DFT results

r2SCAN run on Fe2PdPtTe8 (C2/m), +2% biaxial strain in the (001) plane (remark: doubtful: the cells may be in different spin or electronic states, so their differences needn't come from the stated change) finished: N(E) within ~0.4 eV of EF = 0.562 states/eV per atom, near-EF spin polarization = -9.82 %, max. atomic spin moment ms = 2.449 μB, E_strain = 0.414 meV atom⁻¹, mean in-plane stress σ∥ (positive = tensile) = 0.880 GPa
HSE06 run on monoclinic Sc₄CoNi₃Ga₈ (Cm) finished: N(E) within ~0.4 eV of EF = 0.385 states/eV per atom
HSE03 run on orthorhombic Mo₅Ni₆Al (Immm), on the lattice of Fe5Ni6Al finished: N(E) within ~0.4 eV of EF = 0.630 states/eV per atom
HSE06 run on orthorhombic Ni₃Pd₃AgBi (Amm2), no spin finished: N(E) within ~0.4 eV of EF = 0.678 states/eV per atom
PBEsol run on orthorhombic ordered Zr₀.₅Ti₂.₅N₄ (Cmmm), on the lattice of ZrTi5O8 finished: N(E) within ~0.4 eV of EF = 0.330 states/eV per atom
LDA run on Ba2SrY3Ag3Sn3 (Imm2), +2% biaxial strain in the (100) plane finished: N(E) within ~0.4 eV of EF = 0.588 states/eV per atom
r2SCAN run on hexagonal MoAs (molybdenum monoarsenide) (P6₃/mmc) finished: N(E) within ~0.4 eV of EF = 0.469 states/eV per atom, Voigt–Reuss–Hill shear modulus = 122.0 GPa, modulus of elasticity (Hill average) = 302.0 GPa, Poisson's ratio (Hill) = 0.238, longitudinal wave speed cL in a polycrystal = 6.359 km/s, shear sound speed (polycrystalline) = 3.728 km/s
PBEsol run on TaMnIr2 (Pmmm), -0.75% biaxial strain in the (001) plane (remark: not the ground state) finished: N(E) within ~0.4 eV of EF = 0.805 states/eV per atom, max. atomic spin moment ms = 2.066 μB, E_strain = 2.449 meV atom⁻¹, mean in-plane stress σ∥ (positive = tensile) = -3.530 GPa
SOGGA run on orthorhombic Ti₃TaC₃ (Cmcm) finished: N(E) within ~0.4 eV of EF = 0.354 states/eV per atom
LDA run on orthorhombic Mn₃Zn₁₁ (Immm), -3% biaxial strain in the (001) plane finished: N(E) within ~0.4 eV of EF = 0.553 states/eV per atom, near-EF spin polarization = -21.80 %, max. atomic spin moment ms = 2.888 μB
r2SCAN run on orthorhombic YPtNi₃Pd (Imma) finished: N(E) within ~0.4 eV of EF = 0.975 states/eV per atom
PBEsol run on cubic MnCu₄In (F4̄3m), spins tetrahedral finished: N(E) within ~0.4 eV of EF = 0.467 states/eV per atom, max. atomic spin moment ms = 3.800 μB [experiment: MnCu4In (P63mc): ordered moment 4.5 μB (for Mn, at 22 K, by neutron diffraction)]